How well do first-principles methods describe BaIr2As2 (I4/mmm)?

Lattice constant c: measured: 12.787 Å (polycrystal, 295 K, powder X-ray diffraction) | calculated: r2SCAN 12.99 Å
Debye temperature: measured: 202 K (polycrystal, calorimetric, T³ term of the heat capacity) | calculated: PBEsol 249.1 K; MACE-MPA-0 (machine-learned potential) 229.4 K; PET-MAD-S 1.6 (machine-learned potential) 246.9 K; rev-vdW-DF2 236.6 K; PET-OMat-S (machine-learned potential) 230.5 K; r2SCAN 253 K
Lattice constant a: measured: 4.052 Å (polycrystal, 295 K, powder X-ray diffraction) | calculated: r2SCAN 4.068 Å